DFT results

Compound  Symmetry  System  Functional  Calculated minimum vertical band gap [eV]  expt.
BiSb3SeTe5  -  freestanding sheet  LDA  0.875  -
Cs2Se  P63/mmc  in the Cs2S lattice  HSE06@PBE  3.157  -
CdZnSSe  P3m1  at 4 GPa  PBE0  2.494  Cd0.5Zn0.5S0.5Se0.5 (wurtzite, P63mc): band gap 2.43 eV (film, 300 K, optical transmission)
Ga2AlP2As  P3m1  +2% uniaxial strain along [1-100]  HSE06@PBE  2.143  -
KMgLaMoO6  F-43m  -  HSE06@PBE  3.856  -
InGaN2  P3m1  -  GW (G0W0 from PBEsol)  1.016  In0.5Ga0.5N (alloy, wurtzite, P63mc): band gap 1.75 eV (film, 295 K, optical absorption)
InAlN2  P-6m2  -  r²SCAN  1.781  Al0.5In0.5N (alloy, wurtzite, P63mc): optical gap 2.56 eV (film, sputtered on sapphire, degenerate n-type 10^20-10^21 cm-3, Burstein-Moss shifted)
PbFCl-type LaOI  P4/nmm  -  PBE0@PBE  6.157  optical gap 4.82 eV (powder, diffuse reflectance edge)
zinc-blende BP  F-43m  (110) plane strained biaxially by +2.4%  PBE0  4.504  BP (F-43m): smallest direct gap 4.25 eV (film, photo- and electroreflectance)
HfSiC2  P63mc  -  LAK  1.614  -
thortveitite-type In2Si2O7  -  (001) plane strained biaxially by +2%  HSE06@PBE  4.518  -
HfZrO4  P21/c  -  GGA-PBEsol  3.609  -